DFT results

compound	space group	system	functional	remark	result	experiment
PbCd2SeS2	Cm	-	DFT-PBEsol	doubtful: the cell and its end members may not have kept one structure	enthalpy of mixing ΔH_mix from the Imm2 end members PbCd2S3 and PbCd2Se3 -0.694 meV atom⁻¹	-
DyRuAsO	P4/nmm	-	DFT-PBEsol	-	theoretical VBM–CBM gap 0.00 eV	-
ScO2	P-1	-	DFT-r2SCAN	without LO-TO splitting	highest phonon wavenumber at q = 0 (without LO–TO splitting) 1062 cm-1	-
In2GaAlP4	Cm	-2.4% biaxial strain in the (100) plane	DFT (LDA)	-	V/N 21.5 Å^3/atom	-
Lu3RhNi2	P4/mmm	-	vdW-DF2	-	wavenumber of the lowest-lying optical phonon at the Brillouin zone centre (negative if imaginary) 48.61 cm-1	-
TaRhCo	P63/mmc	-	DFT (LDA)	-	DOS within ~0.2 eV of E_F 0.926 states/eV per atom	-
Mg4SSe2Te	C2/m	-	DFT-PBEsol	-	polycrystalline transverse sound velocity 3.165 km/s; Debye characteristic temperature from elastic data 378.6 K	-
full-Heusler Co2MnGa	-	+3% uniaxial strain along [111]	DFT-PBEsol	without LO-TO splitting	highest phonon wavenumber at q = 0 (without LO–TO splitting) 272 cm-1	Co2MnGa (Fm-3m): highest zone-centre phonon = 260 cm⁻¹ (film, room-temperature infrared reflectance and transmittance)